DFT results

Task: estimate the revPBE result for rhombohedral sodium bismuth sulfide (R$\bar{3}$m) (+2.25% biaxial strain in (0001), no Poisson relaxation).
Answer: calculated smallest direct gap 1.638 eV
When NaBiS2 (alloy, Fm-3m) is measured, the band gap is 1.4 eV (nanostructure, optical absorption).

Q: What does LDA give for Ge2CO2 (I-4m2)?
A: The calculated smallest direct gap is 1.544 eV.

Task: estimate the optB88-vdW result for HfPtS2Se2 (P2/m).
Answer: calculated smallest direct gap 0.662 eV

Task: estimate the GLLB-SC result for monoclinic Al$_{2}$Ga$_{4}$InYN$_{8}$ (Pm).
Answer: calculated smallest direct gap 2.702 eV

Task: estimate the BLYP result for monoclinic Sn$_{3}$Ge$_{3}$N$_{8}$ (Pm) (biaxial ε$_{∥}$ = +0.75%, (001) plane).
Answer: calculated smallest direct gap 0.783 eV

Task: estimate the AM05 result for orthorhombic tridymite (silicon dioxide) (C222$_{1}$).
Answer: calculated smallest direct gap 5.839 eV
When SiO2 (P42/mnm) is measured, the optical gap is 8.75 eV (single crystal, 290 K, optical absorption threshold).

Task: estimate the GW (G₀W₀@PBEsol) result for cubic Ga$_{3}$AlP$_{4}$ (P$\bar{4}$3m) (+2.4% biaxial strain in (001), no Poisson relaxation).
Answer: calculated smallest direct gap 1.956 eV

Q: What does LDA give for tetragonal Hf$_{5}$SiN$_{8}$ (I$\bar{4}$)?
A: The calculated smallest direct gap is 1.791 eV.

Q: What does LDA give for α-sodium hydroxide ([010] axis strained uniaxially by -4.5%)?
A: The calculated smallest direct gap is 2.770 eV.

Task: estimate the HSE06@PBE result for trigonal CdMgSSe (P3m1) (biaxial ε$_{∥}$ = -1.6%, (10$\bar{1}$0) plane).
Answer: calculated smallest direct gap 2.213 eV

Q: What does LDA give for alpha-hafnium nitride bromide (external pressure of 8 GPa)?
A: The calculated smallest direct gap is 2.038 eV.

Q: What does PBE0@PBE give for a 2D sheet of W$_{2}$S$_{3}$Se (uniaxial strain of +0.5% parallel to the shortest primitive vector)?
A: The calculated smallest direct gap is 3.072 eV.